Computed values

We ran r²SCAN on the (0001) face of trigonal TiZr2HgS6 in No. 156 and found that its surface energy γ is 0.04 J/m^2.
When Si: silicon with 1 In and 2 Si added, in charge state +2, structure 913acc is calculated with r²SCAN, the energy referenced to the starting point is -0.02 eV.
When the (10-10) face of trigonal Bi2Pb3Au12Ca in No. 156 is calculated with r²SCAN, the surface energy γ is 0.71 J/m^2.
We ran r²SCAN on tetragonal PdCaSi3 in No. 107 and found that its density is 4.36 g cm⁻³, its cohesive energy of the solid is 4.56 eV per atom and its N(E_F) is 0.301 per eV per atom.
We ran r²SCAN on ZrO2: monoclinic ZrO2 with 1 H added, in charge state +1, structure 94f585 and found that its energy referenced to the starting point is -0.79 eV.
When monoclinic ScNa3Br6 in No. 5 is calculated with r2SCAN+rVV10, the volume is 28.6 Å³ per atom. As measured, ScNa3Br6 (P-31c) has a volume of 29.78 Å³/atom (diffraction).
When the (100) face of cubic zirconium monoarsenide in No. 225 is calculated with PBE, the WF is 3.82 eV.
When Cu2O, doped with 10^16.6 cm⁻³ Li, grown at 750 °C with anion share 0.8 is calculated with VASP (PBEsol), the acceptor level measured from the valence-band edge is 0.145 eV.
When orthorhombic RuBaGe in No. 63 is calculated with a learned potential, which relaxed it where DFT didn't, the MLIP-optimized volume is 29.93 Å³ per atom, the formation energy (MLIP relaxation, no DFT) is -0.427 eV per atom and the MLIP E_hull (MLIP-relaxed structure) is 38 meV per atom.
We ran PBEsol on CaAl2O4 in P21/m (compare: structure) and found that its PBEsol equilibrium volume is 10.76 Å³ per atom and its energy of formation ΔE_f (GGA-PBEsol) is -3.117 eV per atom. When CaAl2O4 (P21/c) is measured, the volume is 12.73 Å³/atom (diffraction) and the formation enthalpy is -2327 kJ/mol (298 K).
When NaBiF4 in P4/mmm is calculated with r²SCAN, the self-trapped hole (STH) binding energy is 1.18 eV and the depth of the hole polaron level is 2.74 eV.
We ran our DFT code (PBE) on the B-type NiSi2 contact to 2.5 × 10²⁰ cm⁻³ doped Si and found that its Φ_Bn is 0.461 eV, its work of separation (WoS) is 2.28 J/m^2, its Fermi-level penetration into the slab's own bands is 0.00 eV and its log₁₀ ρ_c,p is -8.98 Ω cm².
When NaCa2YO4 in I4/mmm is calculated with r²SCAN, the calculated band-gap energy is 4.43 eV.
When hexagonal lithium barium orthophosphate in No. 173 is calculated with r²SCAN, the bulk elastic modulus is 73 GPa.
We ran r²SCAN on tetragonal Ga2NpSi in No. 123 and found that its volume is 18.6 Å³ per atom.
When tetragonal perovskite lead titanium oxide is calculated with HSE06, the calculated minimum vertical gap between the valence and conduction bands is 3.78 eV.
We ran r²SCAN on germanium substituting for arsenic (GeAs) in orthorhombic diarsenic pentoxide and found that its acceptor emission bandwidth at RT is 0.73 eV.
When trigonal Sn2Zr3C2 in No. 164 (compare: mixture) is calculated with PBEsol, the PBEsol equilibrium volume is 17.44 Å³ per atom and the energy of formation ΔE_f (GGA-PBEsol) is -0.768 eV per atom.
We ran r2SCAN+rVV10 on trigonal Mg2CaAs2 in No. 164 and found that its E_form is -1.14 eV per atom.
When Ga2AlI5 in P21/c is calculated with r²SCAN, the magnetization M is 0.00 μB/atom.
We ran PBEsol (on a learned potential's structures, which DFT didn't relax again where its forces were small, with any size correction from that potential's own relaxations) on rhombohedral Ca2H2S3 in No. 166 (ion: Ca, by: vacancy, directions: 1) and found that its Ca migration energy E_m (vacancy mechanism) is 1.46 eV.
We ran r2SCAN+rVV10 on triclinic AlLi3Se3 in No. 1 and found that its calculated band-gap energy is 3.01 eV.
When monoclinic ThBaB2C2 in No. 12 is calculated with r²SCAN, the E_form is -0.30 eV per atom.
When tetragonal TlBiAs2O8 in No. 82 is calculated with r2SCAN+rVV10, the magnetization M is 0.00 μB/atom.
We ran r²SCAN on the (110) face of cubic ordered Ba0.5Sr0.5Pd in No. 225 and found that its surface energy γ is 0.52 J/m^2.
When the (001) face of tetragonal CuFeSb in No. 129 is calculated with RPBE, the E_ad of H using RPBE is 0.73 eV, the ΔE_CO* (RPBE) is -0.33 eV and the DFT-RPBE adsorption energy of atomic hydrogen minus that of CO is 1.06 eV.
We ran r²SCAN on tetragonal Ga2BaSi2 in No. 139 and found that its density is 4.91 g cm⁻³, its energy above the lowest-energy combination of other phases is 132 meV per atom, its cohesive energy of the solid is 3.67 eV per atom and its N(E_F) is 0.32 per eV per atom.
We ran r2SCAN+rVV10 on B2 RhYb and found that its volume is 18.6 Å³ per atom.
When monoclinic U2SiAs in No. 12 is calculated with r²SCAN, the density is 10.26 g cm⁻³, the cohesive energy of the solid is 5.39 eV per atom and the N(E_F) is 0.51 per eV per atom.
When the (001) face of monoclinic KAs4O6F in No. 12 is calculated with DD-RSH-CAM, with the vacuum from r2SCAN+rVV10, the IP (DD-RSH-CAM) is 6.77 eV and the EA (DD-RSH-CAM) is 0.99 eV.
When NC–Si(O)–NH–Si–Br dimers at +1% strain is calculated with VASP (PBE, initial state), the ΔBE(N 1s) is -0.54 eV, the Si 2p XPS shift of the left-hand atom is 0.59 eV and the Si 2p XPS shift of the right-hand atom is 0.69 eV.
We ran r²SCAN on the (0001) face of layered hexagonal MoMgN2 and found that its surface energy γ is 2.73 J/m^2.